First-principles data

In$_{4}$Al$_{4}$AsP$_{3}$Bi$_{4}$ [Imm2]; PBE; computed band gap: 0.0 eV
(110) thortveitite-type yttrium disilicate surface, d$_{slab}$ = 16.1 Å; HSE06@PBE; computed band gap: 6.0 eV
WMoS$_{4}$, atomically thin sheet; HSEsol; computed band gap: 2.3 eV
In$_{2}$GaAs$_{3}$ [Cc]; HSEsol; computed band gap: 0.6 eV
Hg$_{2}$AlIn$_{3}$Te$_{8}$ [C2]; PBE+D3(BJ); computed band gap: 0.7 eV
(110) rock salt barium telluride surface [Fm-3m], d$_{slab}$ = 14.7 Å; HSEsol; computed band gap: 2.0 eV
(11-20) CdZnSe$_{2}$ surface [P3m1], d$_{slab}$ = 6.2 Å; HSE06@PBE; computed band gap: 2.8 eV [measured: bulk CdZnSe2 (alloy, F-43m): band gap = 2.1 eV (experimental value quoted from Adachi's 2009 compilation)]
(110) aluminum tantalate surface [I4$_{1}$md], d$_{slab}$ = 6.9 Å; HSE06@PBE; computed band gap: 5.4 eV
(010) TiNbO$_{4}$ surface [Cmmm], d$_{slab}$ = 10.2 Å; vdW-DF-C09; computed band gap: 0.0 eV
Al2AsBi [R3m], (11-20) surface, 6.4 Å film; PBEsol; computed band gap: 0.0 eV
GeBi$_{2}$Te$_{4}$ [R-3m]; vdW-DF-cx; computed band gap: 0.6 eV [measured: band gap = 0.18 eV]
MgZnV$_{2}$F$_{10}$ [C2]; PBEsol (remark: doubtful: the gap is so narrow that the bands may be crossed or inverted); computed band gap: 0.0 eV
(111) lithium oxide surface [Fm-3m], d$_{slab}$ = 10.6 Å; r2SCAN; computed band gap: 3.4 eV [measured: bulk Li2O (Fm-3m): band gap = 8.0 eV]
AgP2 [P21/c], (001) surface, 18.1 Å film; HSE06@PBE; computed band gap: 0.6 eV
K4Zn3CdO6 [P1]; HSE06; computed band gap: 2.7 eV
SnSiGe$_{2}$ [Cm]; PBEsol; computed band gap: 0.0 eV
(001) lithium indium oxide surface [I4$_{1}$/amd], d$_{slab}$ = 9.5 Å; HSE06@PBE; computed band gap: 2.4 eV [measured: LiInO2 (I41/amd): optical gap = 4.0 eV (from a Tauc plot, at an unstated temperature, by diffuse reflectance, on a powder)]
rutile tin dioxide [P4$_{2}$/mnm]; PBE0@PBE; computed band gap: 3.5 eV [measured: band gap = 3.6 eV (tetragonal)]
(11-20) MgInAlO$_{4}$ surface [R3m], d$_{slab}$ = 5.0 Å; PBE; computed band gap: 1.6 eV
chalcopyrite copper gallium diselenide; HSE06; computed band gap: 1.3 eV [measured: band gap = 1.63 eV (chalcopyrite, 298 K, one of two listed values)]
(11-20) GaBP$_{2}$ surface [R3m], d$_{slab}$ = 5.2 Å; HSE06@PBE; computed band gap: 0.9 eV
CoNiCu [Imm2], (100) surface, 6.2 Å film; optB88-vdW; computed band gap: 0.0 eV
As [Cmce]; PBEsol; computed band gap: 0.0 eV [measured: band gap = 0.3 eV (orthorhombic, approximate, electrical gap, conductivity vs temperature)]
NaBa2ReO6 [Fm-3m]; PBEsol; computed band gap: 1.8 eV
LiAgTa2Te6 [C2/m], (010) surface, 3.7 Å film; PBE; computed band gap: 0.5 eV
gallium(II) sulfide [R-3m], atomically thin sheet, 2L; HSE06@PBE; computed band gap: 3.0 eV [measured: GaS (3-layer polytype, R-3m): band gap = 2.55 eV (film, room-temperature photoluminescence)]
(100) Pd$_{3}$Ag surface [I4/mmm], d$_{slab}$ = 7.8 Å; PBE; computed band gap: 0.0 eV
In6SbAs4P [Cm]; PBEsol; computed band gap: 0.0 eV
K2PdAs2 [Cmcm], (100) surface, 9.9 Å film; r2SCAN; computed band gap: 0.0 eV
BaSrZrTiO6 [Pmm2]; GW (G0W0 from PBE); computed band gap: 3.8 eV
(010) WGeSi surface [Cm], d$_{slab}$ = 9.2 Å; LDA; computed band gap: 0.0 eV
stishovite (silica), (001) surface plane, d$_{slab}$ = 16.2 Å; HSE06@PBE; computed band gap: 4.4 eV [measured: bulk SiO2 (P42/mnm): optical gap = 8.75 eV (single crystal, 290 K, optical absorption threshold)]